Computed values

Li2GeF6 in P-31m | r2SCAN | volume: 9.6 Å³ per atom [expt.: Li2GeF6 (P321): volume 10.48 Å³/atom (diffraction)]
RuNaCs₂O₄ in P-1 | PBE | volume: 20.8 Å³ per atom
Mg₃Li₂C₉Cl₈ in P-3m1 | r2SCAN+rVV10 | volume: 16.5 Å³ per atom
sodium metaborate in Pna2₁ | r2SCAN | volume: 8.5 Å³ per atom [expt.: NaBO2 (R-3c): volume 11.08 Å³/atom (diffraction)]